DFT results

Task: estimate the N12 result for tetragonal BeCd3Se4 (No. 121).
Answer: elastic stiffness constant C13 45.95 GPa, elastic stiffness constant C33 73.40 GPa, elastic stiffness constant C44 31.20 GPa, Poisson's ratio (Voigt–Reuss–Hill average) 0.318, longitudinal sound velocity vl (polycrystalline) 3.947 km/s and polycrystalline shear wave velocity 2.038 km/s

Task: estimate the r2SCAN+D3(BJ) result for rhombohedral Ti3Mg2 (No. 166).
Answer: net magnetic moment μ 0.44 Bohr magnetons per atom

Q: What does PET-MAD-S 1.6 (machine-learned potential) give for epsilon-TaN (No. 189) (external pressure of 6 GPa)?
A: The lowest q = 0 optical phonon frequency ν_opt (minus sign if imaginary) is 165.2 cm^-1.

Task: estimate the LAK result for Fr2CuF5 (P4/mmm).
Answer: net magnetic moment μ 0.25 Bohr magnetons per atom

Q: What does r2SCAN give for orthorhombic SrHfSi2O7 (No. 63) (remark: doubtful)?
A: The harmonic mean of the directional hole effective masses is 4.053 m₀.

Q: What does SevenNet-l3i5 (machine-learned potential) give for hexagonal Cd4Pd2GaAl (No. 187) (remark: without LO-TO splitting)?
A: The highest-frequency Γ mode without LO–TO splitting is 296 cm^-1.

Task: estimate the r2SCAN result for monoclinic Y3ScHf4Ag4 (No. 8).
Answer: mean atomic volume 22.6 Å³/atom

Task: estimate the mBJ result for tetragonal AuAsO4 (No. 82).
Answer: computed minimum direct band gap 3.179 eV

Q: What does BLYP give for zinc-blende GaAs (F-43m) (+3% uniaxial strain along [001])?
A: The E(ε) − E(0) is 4.665 meV per atom and the σ_uniaxial (tensile > 0) is 2.078 GPa.

Q: What does PBEsol+D3(BJ) give for tetragonal LaCuAl2Ga (No. 107) (biaxial ε∥ = +1.5%, (001) plane)?
A: The electronic density of states near the Fermi level (within about 0.2 eV) is 0.287 states/eV per atom, the E(ε) − E(0) is 3.508 meV per atom and the ⟨σ∥⟩ (tension positive) is 2.053 GPa.

Q: What does HSE12 give for tetragonal Cs2AlH5 (No. 123)?
A: The lowest q = 0 optical phonon frequency ν_opt (minus sign if imaginary) is 44.37 cm^-1.

Q: What does HSE12 give for Mn2FeGa (F-43m) (remark: doubtful)?
A: The Voigt–Reuss–Hill shear modulus is 39.52 GPa, the VRH Young's modulus is 102.4 GPa, the elastic stiffness constant C11 is 97.47 GPa, the elastic stiffness constant C12 is 76.61 GPa, the elastic stiffness constant C44 is 87.90 GPa and the Poisson's ratio (Voigt–Reuss–Hill average) is 0.296.

Q: What does PBEsol give for monoclinic MgZnPoTe (No. 9)?
A: The polycrystalline shear wave velocity is 1.626 km/s and the Debye temperature from elastic wave velocities is 171.0 K.

Q: What does PET-MAD-S 1.6 (machine-learned potential) give for triclinic Cu2GaBTeSe3 (No. 1)?
A: The polycrystalline shear wave velocity is 2.444 km/s and the Debye temperature from elastic wave velocities is 296.1 K.

Task: estimate the MACE-MPA-0 (machine-learned potential) result for rhombohedral ordered CdSe0.6Te0.4 (No. 160) (remark: without LO-TO splitting).
Answer: highest-frequency Γ mode without LO–TO splitting 179 cm^-1

Q: What does r2SCAN give for tetragonal ordered GaAs0.2Sb0.8 (No. 119)?
A: The mean atomic volume is 27.6 Å³/atom.

Task: estimate the CHGNet 0.3.0 (machine-learned potential) result for orthorhombic Hf2ZrTiO8 (No. 35) (biaxial ε∥ = +1.2%, (001) plane).
Answer: mean atomic volume 12.5 Å³/atom

Q: What does PBEsol give for orthorhombic VMnIrNi (No. 47) (remark: doubtful)?
A: The bulk modulus K is 242 GPa.

Q: What does r2SCAN give for trigonal Sn2PtTe6 (No. 164) (remark: doubtful)?
A: The electronic density of states near the Fermi level (within about 0.2 eV) is 0.301 states/eV per atom.

Task: estimate the LDA result for trigonal Hf2ZrPbSe8 (No. 156) (remark: doubtful: it includes the strain energy of another functional's geometry).
Answer: formation energy -0.98 eV per atom

Q: What does vdW-DF3-opt2 give for orthorhombic Hf3CN2 (No. 71)?
A: The computed bandgap is 0.00 eV.

Task: estimate the r2SCAN result for AlB2-type TiB2 (remark: doubtful: two programs disagree under PBEsol).
Answer: phonon contribution to the basal-plane electrical resistivity at 300 K 6.269 μΩ·cm and c-axis ρe-ph at 300 K 7.919 μΩ·cm
In the lab, it shows a resistivity of 6.6 μΩ cm (single crystal, 298 K) and a resistivity of 6.5 μΩ cm (single crystal, along c, 293 K).

Task: estimate the HSE06 result for orthorhombic Mo4SiCN2 (No. 25).
Answer: electronic density of states near the Fermi level (within about 0.2 eV) 0.322 states/eV per atom

Task: estimate the PBEsol result for Y2In (P63/mmc) (+1.2% uniaxial strain along [1-100]).
Answer: mean atomic volume 27.3 Å³/atom
As measured, unstrained Y2In (P63/mmc) has a volume of 28.26 Å³/atom (diffraction).